Calculated properties

W3MoS8 in P-6m2, +2.4% biaxial strain in the (0001) plane by DFT (PBE) -> average electron effective mass 0.62 mₑ
Hf₃VCN₃ in Amm2, at the lattice parameters of Ti₃VCN₃ by WC -> electronic DOS in a window of about ±0.2 eV centered on the Fermi energy 0.341 states/eV per atom
Hf2Zr3S10, sheet, -2.4% biaxial strain in its plane by DFT (PBE) -> theoretical smallest direct gap 0.937 eV
CaZnO₂ in P4̄m2, +1.5% (001) biaxial strain by rigid-ion Morse (force field) (remark: doubtful: it relaxed to a cell whose proportions differ from the given one's by over 8%) -> lowest optical-branch frequency at the BZ center (negative for an imaginary mode) 154.7 cm-1
FeRhNiAl in Pmmm, at the lattice parameters of FeRhPtAl by DFT (PBEsol) -> electronic DOS in a window of about ±0.2 eV centered on the Fermi energy 1.002 states/eV per atom, mean Fermi velocity ⟨v_F⟩ 2.331 10⁵ m/s, electron spin polarization in an energy window around E_F -71.47 %, maximum site-projected spin moment 2.969 μB
gamma-GaSe, ε_biax = +1.6% in the (0001) plane, all other strains zero by PBEsol+D3(BJ) -> theoretical smallest direct gap 0.364 eV; vs experimental value: unstrained GaSe (R3m): band gap 2.01 eV (295 K, photoluminescence peak)
YAl2InN4 in I-4m2 by HSE03 -> theoretical smallest direct gap 2.102 eV
BiSBr, sheet, strained -1.5% along both in-plane axes by DFT (PBE) -> conduction band minimum below the vacuum level 4.77 eV
FeSi-type CoSi, -3% (001) biaxial strain by DFT (PBEsol) -> lowest optical-branch frequency at the BZ center (negative for an imaginary mode) 204.3 cm-1
Y2Sc2InN5 in R3m, -1.5% biaxial strain in the (11-20) plane by DFT (PBE) -> unit cell dimension c 39.87 Å, ρ 5.862 g/cm³, mean nearest-neighbour distance 2.306 Å, d_min(Sc–first shell) 2.250 Å, maximum first-shell Sc–neighbour separation r_max 2.334 Å, (112̄0) out-of-plane strain 0.871 %
cubic perovskite CsMgF₃ by PBE+D3(BJ) -> volume 14.9 Å3/atom
HfTaTiO₆ in Imm2 by SCAN -> magnetic moment 0.11 μB per atom
Sc₂In₂AlN₅ in I4mm by DFT (PBE) -> E_f -0.78 eV per atom
FeCoMnNi in Pmmm by DFT (PBEsol) (remark: not the ground state) -> ρ 9.138 g/cm³, mean nearest-neighbour distance 2.443 Å, lattice constant a 3.454 Å, length of lattice vector b 3.457 Å, unit cell dimension c 3.476 Å, mean Mn-site bond distance (CN = 12) 2.448 Å
GaAlN₂ in Pm by DFT (PBE) -> theoretical smallest direct gap 2.324 eV
Au₂Ga in I4/mmm by MACE-MPA-0 (machine-learned potential) (remark: doubtful: it relaxed to a cell whose proportions differ from the given one's by over 8%) -> c11 88.88 GPa, c12 73.37 GPa, c13 101.5 GPa, c33 181.8 GPa, c44 -1.88 GPa
GaAlO₃ in I4/mcm by DFT (PBE) -> ρ 4.926 g/cm³, mean nearest-neighbour distance 1.902 Å, lattice constant a 5.356 Å, unit cell dimension c 6.800 Å, mean Ga-site bond distance (CN = 8) 2.386 Å
Ni₂CuAl₃ in P4mm, uniaxial strain ∥ [001]: +2.4% by DFT (PBEsol) -> electronic DOS in a window of about ±0.2 eV centered on the Fermi energy 0.346 states/eV per atom, strain energy E_s 2.953 meV atom⁻¹, uniaxial stress (+ tensile, − compressive) 3.194 GPa
CaSrZr₂O₆ in P4/mmm by MACE-MPA-0 (machine-learned potential) -> E_f -3.29 eV per atom
TeMoO₆ in P4/mmm, at 2.5 gigapascals by DFT (PBE) -> electronic DOS in a window of about ±0.2 eV centered on the Fermi energy 0.124 states/eV per atom
Al₃PAs₂ in P3m1 by DFT (PBE) -> hole effective mass m_h* harmonically averaged over directions 0.303 mₑ
orthorhombic ZnSiN₂, uniaxial strain ∥ [010]: +3% by mBJ -> average electron effective mass 0.35 mₑ
SbBP₂ in P3̄m1 by rev-vdW-DF2 -> E_f 0.04 eV per atom
ScSbSe₂Te, sheet by hybrid DFT (HSE06) -> theoretical E_g 1.75 eV